DFT results

Within MACE-MPA-0+D3(BJ) (machine-learned potential), KTaO3 (potassium metatantalate) [#160] is found to have a cell volume per atom of 12.9 Å3/atom. Experiment gives KTaO3 (Pm-3m) a volume of 12.69 Å³/atom (298 K, diffraction).

Within LDA+U, a nanosheet of CdSnBr6 (constrained to the ZnSnBr6 lattice) (remark: doubtful) is found to have an electron band mass of 0.79 m_e.

Within MACE-MPA-0 (machine-learned potential), Ti2PtNiSi2 [#11] (remark: without LO-TO splitting) is found to have a highest phonon wavenumber at q = 0 (without LO–TO splitting) of 378 1/cm.

Cs4PdNiSb4 [#12] was studied in PET-OMat-S (machine-learned potential), where its Hill shear modulus equals 6.17 GPa, its VRH-averaged elastic modulus E equals 16.20 GPa, its Poisson's ratio (Voigt–Reuss–Hill average) equals 0.313, its speed of sound (longitudinal, polycrystalline) equals 2.145 km/s, its shear sound speed (polycrystalline) equals 1.118 km/s and its θ_D from elastic constants equals 109.1 K.

Cu3AsSe4 [#121] (P = 1.5 GPa) was studied in WC, where its mean density of states in a window of roughly ±0.2 eV centred on E_F equals 0.282 states/eV per atom.

Within r2SCAN, Ba2SrSi6N2O12 [#143] (P = 6 GPa) is found to have a lattice constant a of 7.367 angstrom, a c lattice constant of 6.143 angstrom, a volumetric mass density of 4.317 g/cm3, an average nearest-neighbor distance of 1.752 angstrom, a smallest first-neighbour distance of silicon of 1.577 angstrom and a longest Si–neighbour distance in the first coordination sphere of 1.719 angstrom.

2H-SiC [P63mc] (-1% uniaxial strain along [0001]) was studied in r2SCAN, where its avg. transverse strain ε_T equals 0.078 %.

Within PBEsol, Ag2CuIn [#156] is found to have a lattice constant a of 2.976 angstrom, a c lattice constant of 17.68 angstrom, a volumetric mass density of 9.657 g/cm3, an average nearest-neighbor distance of 2.731 angstrom, a smallest first-neighbour distance of copper of 2.472 angstrom and a longest Cu–neighbour distance in the first coordination sphere of 2.976 angstrom.

ScN (scandium(III) nitride) [#216] (constrained to the GaN lattice) was studied in PBE, where its average nearest-neighbor distance equals 1.971 angstrom and its average distance from the Sc site to its 4 nearest neighbors equals 1.971 angstrom.

Within r2SCAN, InScO3 [P3m1] (remark: doubtful) is found to have a harmonic mean of the directional hole effective masses of 1.155 m_e.

WSiC2 [#115] was studied in PET-MAD-S 1.6 (machine-learned potential) (remark: without LO-TO splitting), where its highest phonon wavenumber at q = 0 (without LO–TO splitting) equals 761 1/cm.

Within HSE06@PBE, BiSbSeTe2 [#8] (ε_biax = +3% in the (001) plane) is found to have a computed E_g (direct) of 0.633 eV.

Within rev-vdW-DF2, TaNbAl10 [P312] (+0.75% biaxial strain in the (0001) plane) (remark: doubtful) is found to have a mean density of states in a window of roughly ±0.4 eV centred on E_F of 0.482 states/eV per atom.

Within PBEsol, CdAl2Se2Te2 [C2] (-3% biaxial strain in the (001) plane) is found to have a harmonic mean of the directional hole effective masses of 0.287 m_e, a ΔE vs. the undeformed cell of 11.98 meV/atom and an average of the two in-plane principal stresses (tension taken as positive) of -2.233 GPa.

Within GLLB-SC, ordered Cd0.5Zn0.5S0.5Se0.5 [#160] is found to have a computed E_g (direct) of 2.272 eV. Experimentally, Cd0.5Zn0.5S0.5Se0.5 (wurtzite, P63mc) has a band gap of 2.43 eV (film, 300 K, optical transmission).

Within PBEsol, Li2BiNbO6 [#146] (ε_biax = -1.5% in the (0001) plane) is found to have a lattice constant a of 5.143 angstrom, a c lattice constant of 14.15 angstrom, a volumetric mass density of 6.328 g/cm3, an average nearest-neighbor distance of 1.953 angstrom, a smallest first-neighbour distance of niobium of 1.923 angstrom and a longest Nb–neighbour distance in the first coordination sphere of 2.042 angstrom.